Simulation summary

Formula; Symmetry; System; Theory; Remark; Result; experiment
fluorite-type CoSi2; Fm-3m; -3% uniaxial strain along [001]; PET-OMat-S (machine-learned potential); -; volume 12.7 Å³/atom; unstrained CoSi2 (Fm-3m): volume 12.87 Å³/atom (diffraction)
NaInSe2; R-3m; +3.6% biaxial strain in the (0001) plane; HSE06@PBE; -; theoretical band gap 1.64 eV; -
L12 TiZn3; Pm-3m; -; PBEsol; -; phonon-limited resistivity at 300 K 19.2 μΩ cm; -
TaRuN; P4/nmm; -; LDA; -; energy of formation -0.83 eV/atom; -
Rh; Fm-3m; at 15 GPa; r2SCAN; -; "density of states within about 0.2 eV of the Fermi level 1.153 states/eV per atom; mean Fermi velocity 6.742 10⁵ m/s"; -
Hf2Ge; I4/mcm; -; r2SCAN; -; volume 19.2 Å³/atom; -
Heusler ScCu2In; -; -; LDA; -; "density of states within about 0.2 eV of the Fermi level 0.356 states/eV per atom; mean Fermi velocity 5.978 10⁵ m/s; shear modulus (Hill average) 54.49 GPa; Young's modulus (Hill average) 142.4 GPa; elastic constant C11 160.7 GPa; elastic constant C12 103.6 GPa"; -
CuAu-ordered GaP0.5As0.5; -; under biaxial strain of -2% in the (001) plane; PBEsol; -; theoretical smallest direct gap 1.123 eV; GaP0.5As0.5 (alloy, F-43m): smallest direct gap 2.04 eV (polycrystal, 1e+17 carriers per cm³, 300 K, electroreflectance)
CsHgBr3; Pm-3m; -; PW91; -; energy of formation -1.29 eV/atom; -
RbYS2; R-3m; +1.6% biaxial strain in the (0001) plane; PBEsol; -; strain normal to the (0001) plane -1.018 %; -
B2 MgAg; -; P = 10 GPa; PBE+D4; without LO-TO splitting; top optical phonon 254 cm-1; -
RuRh3; Pm-3m; -; optB86b-vdW; -; volume 13.7 Å³/atom; -
CaCl2; Fm-3m; -; PBEsol; -; "density 2.536 g/cm³; mean distance to the nearest neighbour 2.868 Å; lattice constant a 6.624 Å; mean distance from the Ca site to its 8 nearest neighbours 2.868 Å"; CaCl2 (Pnnm): density 2.15 g/cm³ (given as specific gravity)
ScYAlN3; P3m1; -; PBE; -; theoretical smallest direct gap 1.477 eV; -
ScY2GaN4; R-3m; on the lattice of ScIn2GaN4; LDA; -; theoretical smallest direct gap 1.086 eV; -
wurtzite InN; P63mc; under biaxial strain of -1.5% in the (0001) plane; PBEsol; -; "lattice constant a 3.478 Å; lattice constant c 5.771 Å; density 7.077 g/cm³; mean distance to the nearest neighbour 2.138 Å; shortest distance from N to its first shell of neighbours 2.138 Å; longest distance from N to its first shell of neighbours 2.152 Å"; "unstrained InN (hexagonal, P63mc): density 6.88 g/cm³ (298 K); unstrained InN (wurtzite, P63mc): a = 3.54 Å (298 K)"